Computed values

DFT (PBEsol) predicts that Sr3Fe2SnO9 (P-3m1) has a cell volume per atom of 11.8 Å³ per atom.
rev-vdW-DF2+SOC predicts that MgZrIrIn (F-43m) has a calculated direct band gap of 1.208 eV.
r2SCAN+rVV10 gives AuTlCl4 (C2/m) (remark: doubtful) an orientationally averaged effective hole mass (harmonic average) of 1.631 m0.
Measurements on HfRh (Pm-3m) find a volume of 16.80 Å³/atom (diffraction). PET-MAD-S 1.6 (machine-learned potential) gives HfRh (P4/mmm) a cell volume per atom of 17.4 Å³ per atom.
DFT (PBEsol) gives Ni2AgSn (Ama2) (at a pressure of 6 GPa) a DOS near EF (about ±0.2 eV) of 0.609 states/eV per atom.
r2SCAN+SOC predicts that Hf3TiS8 (R-3m) has an orientationally averaged effective hole mass (harmonic average) of 0.340 m0.
r2SCAN+rVV10 predicts that V2GaC (P63/mmc) (+1% uniaxial strain along [1-100], other dimensions held) has a DOS near EF (about ±0.2 eV) of 0.564 states/eV per atom, an E(ε) − E(0) of 1.266 meV per atom and a uniaxial stress σ (positive in tension) of 3.473 GPa.
Measurements on unstrained Ti3AlC2 (MAX phase, P63/mmc) find a band gap of 0 eV (a metal, no gap). TM gives Ti3AlC2 (P63/mmc) (+1.5% shear strain between [1-100] and [0001]) a calculated bandgap energy of 0.00 eV.
As measured, unstrained C16H24Cl2N2O4 (P-1) has a volume of 8.71 Å³/atom (100 K, diffraction). r2SCAN+D3(BJ)-ATM predicts that C16H24Cl2N2O4 (P-1) ((001)-plane biaxial strain: -1%) has a cell volume per atom of 8.5 Å³ per atom.
r2SCAN meta-GGA predicts that FeRh2Al4 (I4/mmm) has a C33 of 287.9 GPa, a C44 of 112.1 GPa, a Voigt-Reuss-Hill Poisson ratio ν_VRH of 0.257, a longitudinal wave velocity of the polycrystalline aggregate of 7.042 km s⁻¹, an isotropic aggregate VS of 4.030 km s⁻¹ and a Debye temperature (elastic) of 551.8 K.
MACE-MPA-0 (machine-learned potential) gives Li8SnSiO8 (Amm2) an enthalpy of formation of -2.21 eV per atom.
r2SCAN+D3(BJ) gives AgNCO (P2_1/m) (at a pressure of 3 GPa) (remark: doubtful) an orientationally averaged effective hole mass (harmonic average) of 1.549 m0.
r2SCAN meta-GGA predicts that Ta4Si3P (R-3m) has a cell volume per atom of 16.7 Å³ per atom.
SevenNet-l3i5 (machine-learned potential) gives LaBiAl2O6 (P4/mmm) a cell volume per atom of 11.0 Å³ per atom.
r2SCAN meta-GGA predicts that Hf4MgC2As (P-6m2) has an enthalpy of formation of -0.85 eV per atom.
DFT (PBEsol) predicts that BiTlSeTe (P-6m2) (remark: without LO-TO splitting) has an ω_max(Γ) of 150 cm⁻¹.